Experiment gives CdP4 (P21/c) a volume of 20.67 Å³/atom (diffraction). DFT-r2SCAN predicts that CdP4 (space group P21/c) has a volume per atom of 21 Å^3/atom.

r2SCAN+rVV10 gives Cd1 Cu2 Se2 Si1 Te2 (space group Fmm2) a volume per atom of 25 Å^3/atom.

DFT-r2SCAN predicts that B4 Ba1 S7 (space group Pmn2$_1$) has a volume per atom of 17 Å^3/atom.

Experiment gives Zn2Te3O8 (C2/c) a volume of 14.82 Å³/atom (diffraction). DFT-r2SCAN gives zincospiroffite (Zn$_2$Te$_3$O$_8$) a volume per atom of 15 Å^3/atom.

DFT-r2SCAN gives ordered CuAlSe$_{1.5}$S$_{0.5}$ (space group C2) a volume per atom of 21 Å^3/atom.

DFT-r2SCAN gives Mg1 O4 Ru1 (space group Pnc2) a volume per atom of 11 Å^3/atom.

r2SCAN+rVV10 gives Sn2SeS (space group P21/m) a volume per atom of 26 Å^3/atom.

DFT-r2SCAN gives Ag2 Si2 Yb1 (space group I4/mmm) a volume per atom of 19 Å^3/atom.